DFT results

Q: What does DFT-PBEsol give for YOsBeH6 (F-43m)?
A: The wavenumber of the lowest optical phonon at the Γ point is 161 cm^-1, the ω_max(Γ) without LO-TO splitting is 1858 cm^-1 and the frequency ω for in-phase motion of hydrogen and its periodic copies is 1084 cm^-1.

Q: What does r2SCAN+rVV10 give for rhombohedral MgHgP2S6 (R3, no. 146)?
A: The total magnetic moment per atom is 0.00 μB per atom.

Task: estimate the DFT-r2SCAN result for zircon-type ScVO4 (I41/amd).
Answer: fraction of the phonon thermal conductivity carried by interband tunneling at 300 K (r2SCAN BTE) 19 %, κL anisotropy (max/min) at 300 K from the r²SCAN phonon BTE 1.06, minimum principal component of κph(300 K) from the BTE at the r²SCAN level 3.77 W m-1 K-1, κL along the highest-κ direction at 300 K (r2SCAN, BTE) 3.99 W m-1 K-1, κL (avg., isotopically pure, 300 K, r2SCAN-BTE) 3.92 W m-1 K-1 and 4-phonon to total scattering rate ratio for heat-carrying modes (phonon BTE, r2SCAN, 300 K) 14 %

Q: What does optB86b-vdW give for GeTe (Pmn21)?
A: The mean atomic volume is 27.2 Å3/atom.
Experimentally, GeTe (Fm-3m) has a volume of 26.81 Å³/atom (diffraction).

Q: What does DFT-HSE06 give for monoclinic KAuMoO4 (C2/c, no. 15)?
A: The calculated minimum direct band gap is 3.77 eV.

Q: What does DFT-r2SCAN give for Sc7P3 (P63mc)?
A: The mean atomic volume is 19.8 Å3/atom.

Task: estimate the DFT-HSE06 result for monoclinic HfTiCl4 (Cm, no. 8).
Answer: calculated minimum direct band gap 1.37 eV

Q: What does DFT-r2SCAN give for rhombohedral LiRhO3 (R3c, no. 161)?
A: The formation energy per atom is -1.15 eV atom⁻¹.

Task: estimate the optB86b-vdW result for monoclinic NbOI2 (niobium oxydiiodide) (C2, no. 5).
Answer: ρ_calc 5.57 g cm⁻³

Task: estimate the DFT-HSE06 result for triclinic CuZnGeSi2As5 (P1, no. 1).
Answer: formation energy per atom -0.15 eV atom⁻¹

Q: What does DFT-HSE06 give for spinel-type HgAl2Se4?
A: The calculated minimum direct band gap is 1.46 eV.

Q: What does r2SCAN+rVV10 give for cubic K2NiH6 (Fm-3m, no. 225)?
A: The calculated minimum direct band gap is 3.68 eV.

Q: What does phonons alone in PBEsol, at 300 K give for tetragonal La3SiH4 (P4/mmm, no. 123)?
A: The electron mean free path λ (300 K) is 6.1 nm.

Q: What does r2SCAN+rVV10 give for monoclinic NaWO3(OH)·H2O (P2_1, no. 4)?
A: The calculated minimum direct band gap is 3.07 eV.

Q: What does DFT-PBE give for orthorhombic LaCoIr2Si2 (Cmmm, no. 65)?
A: The formation energy per atom is -0.85 eV atom⁻¹.

Q: What does r2SCAN+rVV10 give for Sr3GeN (Cmcm)?
A: The spin polarization of the current (negative for minority spin) is 0.0 %, the rms Fermi velocity is 5.11 10⁵ m/s, the minimum plasma energy ħω_p over all directions is 0.33 eV, the ρλ figure of merit is 57.9 10⁻¹⁶ Ω m², the ρλ along the best axis is 20.7 10⁻¹⁶ Ω m² and the highest ρλ among the transport axes is 637.5 10⁻¹⁶ Ω m².

Task: estimate the DFT-r2SCAN result for tetragonal SrMg3Ge (I4mm, no. 107).
Answer: formation energy per atom -0.32 eV atom⁻¹

Q: What does DFT-r2SCAN give for trigonal Ni2Al (P-3m1, no. 164)?
A: The rms Fermi velocity is 5.05 10⁵ m/s.

Q: What does DFT-r2SCAN give for YPd3H (P63/mmc)?
A: The line resistivity at 8 nm linewidth and 300 K (square cross-section, r2SCAN) is 9.5 micro-ohm cm.

Task: estimate the r2SCAN+rVV10 result for orthorhombic Cs2TeSe2 (Pmmn, no. 59).
Answer: ρ_calc 4.81 g cm⁻³ and cohesive energy (E_coh) 2.93 eV atom⁻¹

Task: estimate the DFT-PBEsol result for orthorhombic ZrTcGa (Imma, no. 74).
Answer: electron-phonon-coupling-weighted log-average phonon energy 15.8 meV, λL (clean limit) 58 nm, clean-limit coherence length 523 nm and λ × mean-squared phonon energy 144 meV²

Q: What does a learned potential, at 300 K with vibrations, on a structure that the potential relaxed and DFT didn't give for trigonal LiLuMg2Si2 (P-3m1, no. 164)?
A: The volume at 300 K from a machine-learned potential including vibrational effects is 18.94 Å3/atom.

Task: estimate the time-dependent LDA result for cubic cesium trichlorogermanate.
Answer: position of the main maximum of −Im(1/ε) in TD-DFT 20.5 eV

Task: estimate the r2SCAN, averaged at 300 K result for monoclinic PbCu2O2 (C2/c, no. 15).
Answer: direction-averaged hole mass 2.31 m₀